{"compound": "InAlPAs", "space_group": "Pmm2", "system": "Se substituting for P, 1 in 8", "method": "PBEsol", "lattice parameter along the a axis [Å]": 4.079, "unit-cell parameter b [Å]": 4.098, "lattice constant c [Å]": 5.815, "avg. dopant–NN distance (4 neighbors) [Å]": 2.639, "relative change in mean atomic volume [%]": 1.337}
{"compound": "monoclinic MoTe2", "space_group": "P2_1/m, monoclinic", "system": "As_{Te} defect (site 2 of 4), with 12.5% arsenic", "method": "r²SCAN+D3(BJ)", "lattice parameter along the a axis [Å]": 6.352, "unit-cell parameter b [Å]": 3.471, "lattice constant c [Å]": 13.53, "avg. dopant–NN distance (3 neighbors) [Å]": 2.634, "relative change in mean atomic volume [%]": -3.294}
{"compound": "fergusonite YNbO4", "space_group": "C2/c, monoclinic", "experimental value": "a = 7.645, b = 10.999, c = 5.317 Å (structure refinement by Weitzel & Schröcke, on the paper's own axes)", "method": "PBEsol", "lattice parameter along the a axis [Å]": 6.996, "unit-cell parameter b [Å]": 10.91, "lattice constant c [Å]": 5.057, "conventional-cell β [°]": 131.3}
{"compound": "monoclinic VW3Ge2Si6", "space_group": "C2/m, monoclinic", "system": "Ga_{Si} defect (next to 1 Ge, 4 Si, 3 V and 2 W), 1/18 substitution", "method": "PBEsol", "lattice parameter along the a axis [Å]": 7.928, "unit-cell parameter b [Å]": 4.548, "lattice constant c [Å]": 9.079, "avg. dopant–NN distance (10 neighbors) [Å]": 2.651, "relative change in mean atomic volume [%]": 0.544}